DFT results

orthorhombic RuSe2 (Pnnm) | r2SCAN + SOC | valence-band spin splitting 0.00 meV | VB spin-splitting coefficient α 0.00 eV Å | CB spin splitting 0.00 meV | conduction-band spin-splitting coefficient α 0.00 eV Å
Na2MnP2O7 (P-1) | r2SCAN+U | mean Na Bader volume 8.7 Å³ | mean Mn Bader volume 10.2 Å³ | mean P Bader volume 2.8 Å³ | mean O Bader volume 15.9 Å³
YAcPuO6 (P-31c) | DFT (r2SCAN) | cell volume per atom 16.6 Å^3/atom
rhombohedral K4Y3BiSe8 (R-3m) | r2SCAN+rVV10 | average K Bader charge 0.80 e | average Y Bader charge 1.98 e | average Bi Bader charge 1.21 e | average Se Bader charge -1.29 e
triclinic Ni4Mo4O17(O2) (P1) | hybrid DFT (HSE06) | magnitude of the largest Ni magnetic moment within atomic spheres 1.89 Bohr magnetons | magnitude of the largest O magnetic moment within atomic spheres 1.39 Bohr magnetons
monoclinic Tl2C2O4 (P21/c) | DFT (r2SCAN) | electric field gradient V_zz at Tl -8.87 ×10²¹ V/m² | Tl quadrupolar asymmetry parameter η_Q 0.17 | electric field gradient V_zz at C 3.80 ×10²¹ V/m² | C quadrupolar asymmetry parameter η_Q 0.26
cubic GdPt4In (F-43m) | DFT (r2SCAN) | Fermi-level DOS projected onto Gd 5d orbitals (per eV per Gd atom) 0.31 | Fermi-level DOS projected onto Gd 4f orbitals (per eV per Gd atom) 0.045 | Fermi-level DOS projected onto Pt 5d orbitals (per eV per Pt atom) 0.43 | Fermi-level DOS projected onto In 5s orbitals (per eV per In atom) 0.046 | Fermi-level DOS projected onto In 5p orbitals (per eV per In atom) 0.60
triclinic CsInBr3 (P-1) | r2SCAN + SOC | valence-band spin splitting 0.00 meV | VB spin-splitting coefficient α 0.00 eV Å | CB spin splitting 0.00 meV | conduction-band spin-splitting coefficient α 0.00 eV Å
Tl2CaMnBr6 (R-3) | hybrid DFT (HSE06) | calculated band gap 4.52 eV
orthorhombic TiTa14Nb (Cmmm) | DFT (r2SCAN) | N(E_F) 1.29 per eV per atom
monoclinic AuPO4 (C2/c) | r2SCAN shifted to the HSE06 gap | RI at 589 nm (along b) 1.86 | refractive index n at 45° from [100] (λ = 589 nm) 1.99 | refractive index at 589 nm at 37° to the c axis 2.13
AgGe2AsS6 (C2/c) | DFT (r2SCAN) | nearest-neighbour bond length d(Ge–S) 2.22 Å | nearest-neighbour bond length d(As–S) 2.31 Å | nearest-neighbour bond length d(Ag–S) 2.44 Å
monoclinic CsAgCrCl6 (C2) | r2SCAN+U+rVV10 shifted to the HSE06 gap | n_∞ 1.91 | optical permittivity ε_opt 3.64 | real part of the complex refractive index at 589 nm 2.17 | long-wavelength birefringence 0.298 | birefringence (λ = 589 nm) 0.786 | photon energy at which the direct absorption coefficient reaches 1 μm⁻¹ 1.61 eV
CaWN3 (C2/m) | DFT (r2SCAN) | electric field gradient V_zz at Ca 4.03 ×10²¹ V/m² | Ca quadrupolar asymmetry parameter η_Q 0.19 | magnitude of C_Q(Ca) 3.97 MHz | position of the highest-frequency peak in the calcium NQR spectrum 0.848 MHz | electric field gradient V_zz at W 29.5 ×10²¹ V/m² | W quadrupolar asymmetry parameter η_Q 0.27
Ti2Ru3Ge (Cmmm) | DFT (r2SCAN) | intensity reflection coefficient at 450 nm 59 % | intensity reflection coefficient at 550 nm 56 % | intensity reflection coefficient at 633 nm 55 % | intensity reflection coefficient at 650 nm 56 %
monoclinic VNi2PdPt (P21/m) | DFT (r2SCAN) | CIELAB lightness 87 | a* coordinate in CIELAB color space -1 | CIELAB yellow-blue coordinate b* 1 | CIELAB chroma C* 1
δ-BiB3O6 | DFT (r2SCAN) | bulk elastic modulus 149 GPa; vs experiment: BiB3O6 (C2): bulk modulus = 38 GPa (high-pressure powder XRD)
tetragonal SrRhCuGe2 (I-4m2) | DFT (r2SCAN) | imaginary part of the interband dielectric function at 0.5 eV 57 | imaginary part of the interband dielectric function at 0.75 eV 36 | imaginary part of the interband dielectric function at 1 eV 16 | imaginary part of the interband dielectric function at 1.25 eV 10 | imaginary part of the interband dielectric function at 1.5 eV 9.4 | imaginary part of the interband dielectric function at 2 eV 5.4
trigonal RbNiRhF6 (P312) | r2SCAN+U | effective mass of electrons 19.00 mₑ
K2Tl2SnCl6 (C2/m) | r2SCAN+rVV10 | [101] hole mass 0.74 mₑ | m*_h,b 4.8 mₑ | hole effective mass along a direction 2° from [10−1] 26 mₑ
SrZnSn (P63/mmc) | DFT (r2SCAN) | elastic modulus c11 115 GPa | elastic modulus c12 23.3 GPa | elastic modulus c13 20.4 GPa | elastic modulus c33 55.3 GPa | elastic modulus c44 29.3 GPa
orthorhombic SrAg2GeS4 (I222) | DFT (r2SCAN) | B/G ratio 2.61 | speed of longitudinal sound waves 3.95 km s⁻¹ | shear wave velocity 1.99 km s⁻¹ | average speed of sound 2.23 km s⁻¹ | Debye temperature 235 K | minimum lattice thermal conductivity 0.55 W/mK
triclinic Mn(SO4)F (P-1) | r2SCAN+U | electron effective mass at 7° from the a axis 2.1 mₑ | m_e* at 9° from [1−11] 9.7 mₑ
tetragonal BaAgSb (I41md) | r2SCAN+rVV10 | energy separation between the two highest valence bands 0.63 eV